First-principles data

Q: What does HSE06 give for rhombohedral In$_{3}$Al$_{2}$P$_{2}$Sb$_{3}$ (space group R3m, No. 160)?
A: The theoretical band gap is 0.29 eV.

Q: What does HSE06 give for Si4GeSn3 (space group Pmm2)?
A: The theoretical band gap is 0.36 eV.

Task: estimate the HSE06 result for monoclinic aluminum gallium oxide (Al$_{3}$GaO$_{6}$) (space group Pc, No. 7).
Answer: theoretical band gap 6.34 eV
In experiments on Al3GaO6 (alloy, R-3c), the band gap is 7.88 eV (film, XPS energy-loss onset).

Q: What does TPSSh give for rhombohedral PbHg$_{4}$S$_{4}$Se (space group R3m, No. 160) (on the lattice of CdHg4S4Se)?
A: The theoretical band gap is 0.63 eV.

Q: What does HSE06 give for orthorhombic barium strontium oxide (Ba$_{3}$Sr$_{4}$O$_{7}$) (space group Immm, No. 71) (-1.2% uniaxial strain along [001])?
A: The theoretical band gap is 3.88 eV.

Q: What does DD-RSH-CAM give for PbZrO3 (space group P21/m) (at 4 GPa)?
A: The theoretical band gap is 4.37 eV.

Q: What does HSE06 give for trigonal gold chromium oxide (Au$_{2}$CrO$_{2}$) (space group P$\bar{3}$m1, No. 164) (-1% biaxial strain in the (0001) plane)?
A: The theoretical band gap is 0.00 eV.

Q: What does B1WC give for trigonal palladium platinum silver sulfide (Pd$_{3}$PtAg$_{2}$S$_{6}$) (space group P$\bar{3}$m1, No. 164) (at 4 GPa)?
A: The theoretical band gap is 1.04 eV.

Task: estimate the HSE06 result for LiVTe2 (space group P63/mmc) (on the lattice of LiNbTe2).
Answer: theoretical band gap 0.42 eV

Task: estimate the LDA result for rock-salt BaTe (space group Fm-3m).
Answer: theoretical band gap 1.49 eV

Task: estimate the r2SCAN result for orthorhombic In$_{2}$AlBAs$_{4}$ (space group Amm2, No. 38) (+2.25% biaxial strain in the (001) plane).
Answer: theoretical band gap 0.00 eV

Task: estimate the GFN1-xTB (tight binding) result for tetragonal Ge$_{3}$Si (space group P$\bar{4}$m2, No. 115).
Answer: theoretical band gap 0.20 eV